First-principles data

| Formula | Space group | System | Theory | Result | measured |
|---|---|---|---|---|---|
| trigonal Zr-Tc-Zn compound Zr<sub>3</sub>Tc<sub>2</sub>Zn | P-3m1 | - | r2SCAN | volume 17.9 Å^3/atom | - |
| orthorhombic molybdenum cobalt arsenide (MoCoAs) | Pnma | - | r2SCAN | E<sub>f</sub> -0.12 eV atom⁻¹ | - |
| pyrochlore Mn<sub>2</sub>In<sub>2</sub>O<sub>7</sub> | - | transition: Curie | HSE06 fit to orders, Monte Carlo | T<sub>C</sub> from J<sub>ij</sub> fitted to HSE06 energies of spin configurations 121 K | Curie temperature = 120 K (pyrochlore) |
| monoclinic Cu<sub>2</sub>CoSiO<sub>5</sub> | C2/m | - | r2SCAN+U | shear modulus of elasticity 47 GPa; E 125 GPa | - |
| Fe5Co24 | I-43m | (110) surface | r2SCAN | work function 4.60 eV | - |
| cubic perovskite BaZrO<sub>3</sub> | - | - | r2SCAN | volume 14.9 Å^3/atom | volume = 14.73 Å³/atom (diffraction) |
| cubic Ag<sub>3</sub>PO<sub>4</sub> | P-43n | - | r2SCAN | magnetic moment per atom 0.00 μB per atom | - |
| Ti3IrN | Cmcm | (130) surface | PBEsol | surface energy γ 2.22 J/m² | - |
| monoclinic Ni<sub>3</sub>(PO<sub>4</sub>)(P<sub>2</sub>O<sub>7</sub>) | P2<sub>1</sub>/c | - | r2SCAN+U | calculated lowest direct bandgap 0.33 eV | - |
| KGe2N3 | Cmc21 | - | diffusion Monte Carlo on cohesion (with LDA's fixed nodes) | atomisation energy per atom calculated with diffusion QMC 4.20 eV atom⁻¹ | - |
| alpha-CuV<sub>2</sub>O<sub>6</sub> | P-1 | - | spin-polarised G0W0@r2SCAN | E(lowest empty d) − E<sub>CBM</sub> (G0W0, r2SCAN starting point) 0.00 eV | - |
| orthorhombic Ni<sub>5</sub>GeO<sub>4</sub>(BO<sub>3</sub>)<sub>2</sub> | Pmc2<sub>1</sub> | - | r2SCAN+U | calculated lowest direct bandgap 0.84 eV | - |
| tetragonal copper beryllium gallium telluride (CuBe<sub>2</sub>GaTe<sub>4</sub>) | I-4 | - | HSE06+D3 | B (HSE06) 64 GPa; elastic shear modulus μ at the HSE06 level 37 GPa; HSE06 Young's modulus 92 GPa; average speed of sound 2.782 km s⁻¹; minimum shear modulus 24.7 GPa | - |
| orthorhombic manganese iron boride (MnFe<sub>2</sub>B<sub>4</sub>) | Immm | - | r2SCAN+rVV10 | volume 7.9 Å^3/atom | - |
| orthorhombic samarium aluminum sulfide (Sm<sub>4</sub>AlS<sub>2</sub>) | Cmcm | - | r2SCAN+rVV10 | crystal density 6.30 g/cm^3; decomposition energy ΔE<sub>d</sub> (compound minus competing phases) 15 meV per atom; total DOS at the Fermi energy 0.59 per eV per atom | - |
| PbZn2F6 | P-31m | - | r2SCAN | bulk modulus B 76 GPa | - |